1. tantalum monoarsenide (No. 109), -0.8% biaxial strain parallel to (001): PBEsol lowest zone-centre optic mode frequency (negative when imaginary) 126.2 cm⁻¹
2. carbon dioxide (No. 227): LDA (remark: without LO-TO splitting) highest Γ-point phonon frequency 1405 cm⁻¹ [observed: CO2 (alpha-CO2 (cubic), Pa-3): highest zone-centre phonon = 2344 cm⁻¹ (film, 65 K, infrared transmission spectroscopy)]
3. Ga4InP5 (No. 160), at a pressure of 1.5 GPa: PBE electron band mass 0.09 m_0
4. C4Hf3Zr3 (No. 156): PBEsol calculated band gap 0.00 eV
5. CdO4Zn3 (No. 8): PW91 orientationally averaged effective hole mass (harmonic average) 0.298 m_0
6. CaLi2Si2 (No. 139), at a pressure of 6 GPa: LDA V/N 16.4 Å^3/atom
7. AsIn2Ni8 (No. 123): PBE V/N 13.1 Å^3/atom
8. BGa4N6Y (No. 156): PBEsol orientationally averaged effective hole mass (harmonic average) 1.139 m_0
9. MgO2Zn (No. 166), uniaxial [0001] strain of -2%: PBEsol strain energy Es 3.339 meV per atom, σ_uniaxial (tensile > 0) -5.392 GPa
10. cubic perovskite strontium cobaltate (No. 221), spin polarisation off: PBE V/N 11.1 Å^3/atom [observed: SrCoO3 (Pm-3m): volume = 11.23 Å³/atom (diffraction)]
11. NbS4W (No. 8), shear strain of +1.8% between the [001] and [010] directions: PBE+D3(BJ) mean distance to the closest neighbouring atom 2.414 Å, shortest S–X distance (X in the first shell) 2.406 Å, largest S–ligand distance in the first coordination shell 2.464 Å
12. K3O12W4 (No. 229): PBE average DOS within approximately ±0.4 eV of the Fermi level 0.184 states/eV per atom
13. Ba2TiNbO6 (P4/mmm): revPBE average DOS within approximately ±0.2 eV of the Fermi level 0.202 states/eV per atom
14. N3Ti2Zr (No. 164): SCAN V/N 10.3 Å^3/atom
15. Mg2ScV (No. 47), FM state: PW91 formation energy 0.23 eV atom⁻¹
16. GaN5Sc3Y (No. 8): PET-OMat-S (machine-learned potential) (remark: without LO-TO splitting) highest Γ-point phonon frequency 598 cm⁻¹